Simulation summary

1. InSn3 (I-42d, No. 122): rMS-RPBEl volume per atom 27.3 Å³ per atom
2. wolframite-type MnMoO4 (P2/c, No. 13), -2.25% equibiaxial strain in (001): GGA-PBEsol volume per atom 10.6 Å³ per atom; vs experimental value: unstrained MnMoO4 (C2/m): volume 14.23 Å³/atom (diffraction)
3. SrPb3 (R-3m): WC volume per atom 31.0 Å³ per atom; vs experimental value: SrPb3 (P4/mmm): volume 30.84 Å³/atom (diffraction)
4. VCo5Ga6 (Immm, No. 71): r²SCAN volume per atom 12.1 Å³ per atom
5. ScZrTaO6 (P42nm): r²SCAN volume per atom 12.2 Å³ per atom
6. TiWMn4 (P-3m1, No. 164): GGA-PBEsol volume per atom 12.1 Å³ per atom
7. antiperovskite Sc3InN, at 4.5 GPa: WC volume per atom 16.6 Å³ per atom; vs experimental value: Sc3InN (Pm-3m) at ambient pressure: volume 17.60 Å³/atom (diffraction)
8. TlSbP2S6 (P21, No. 4): PET-MAD-S 1.6 (machine-learned potential) volume per atom 25.3 Å³ per atom
9. Fr2AsOF5 (I4mm, No. 107), under uniaxial strain of -0.8% in the [110] direction: HSE volume per atom 22.6 Å³ per atom
10. Ru2NiSn (P4/mmm, No. 123): HISS volume per atom 13.9 Å³ per atom
11. Ag9Au (Pmmm): r2SCAN+SOC volume per atom 17.3 Å³ per atom
12. In5AlP5Sb (P3m1, No. 156): GGA-PBEsol volume per atom 25.9 Å³ per atom
13. Ag2CdSiSTe3 (Cm): revPBE0 volume per atom 29.7 Å³ per atom
14. FeCoPt2 (P4/mmm, No. 123): EAM (force field) volume per atom 12.9 Å³ per atom
15. CaTaNO2 (P4/mmm): GGA-PBEsol volume per atom 12.7 Å³ per atom
16. CaSc2CSn (P4/mmm, No. 123): GGA-PBEsol volume per atom 19.8 Å³ per atom